At the hybrid DFT (HSE06) level, S3TeZn4 (R3m) (under 2 GPa) shows a unit-cell parameter a of 3.928 Å, a lattice parameter c of 38.58 Å, a ρ of 4.690 g/cm^3, an average nearest-neighbour interatomic distance of 2.359 Å, a shortest S–neighbor distance in the first coordination shell of 2.309 Å and a longest S–X distance (X = first-shell neighbor) of 2.376 Å.
At the DFT (r2SCAN) level, Ac2FeNaSe6 (Fm-3m) shows a ΔH_f of -1.21 eV atom⁻¹.
According to MACE-MPA-0 (machine-learned potential), Al2FeMnNi2Ti2 (P-4m2) has a lowest Γ-point phonon frequency excluding acoustic modes (imaginary reported as negative) of 136.5 cm-1.
At the DFT (r2SCAN) level, CaPtRhSi2 (I-4m2) shows a ρ of 7.781 g/cm^3, an average nearest-neighbour interatomic distance of 2.564 Å, a unit-cell parameter a of 4.079 Å, a lattice parameter c of 10.11 Å and an average Rh-site bond length (4 nearest neighbors) of 2.421 Å.
At the B3LYP level, GaN2Sc (Cm) (lattice fixed to that of ScAlN2) shows a theoretical energy gap of 2.37 eV.
At the PBE0 level, Ba2InO3F (P4/nmm) shows a theoretical energy gap of 4.31 eV. As measured, it has a band gap of 4.28 eV (powder, diffuse reflectance).
According to rMS-RPBEl, Tl4Se5Te (I4/m) has a theoretical energy gap of 0.00 eV.
At the rVV10 level, C10H8N6 (P21) (under 0.5 GPa) (remark: doubtful) shows a harmonic average of the effective mass of holes over crystal directions of 6.805 m_e.
According to r2SCAN+rVV10, Cl4MnSr (P2/m) (lattice fixed to that of CaMnCl4) has a bulk modulus K of 30 GPa.
According to AM05, RbLiPtF6 (P312) has a G_VRH of 9.84 GPa, an E_VRH of 25.65 GPa, an elastic tensor component C11 of 34.45 GPa, an elastic tensor component C12 of 15.65 GPa and an elastic tensor component C13 of 15.08 GPa.
At the DFT-PBEsol level, GeHf2O8Si (P-4m2) shows a harmonic average of the effective mass of holes over crystal directions of 3.192 m_e.
At the PET-MAD-S 1.6 (machine-learned potential) level, As7BIn6 (R3m) shows a volume per atom of 26.4 Å^3/atom.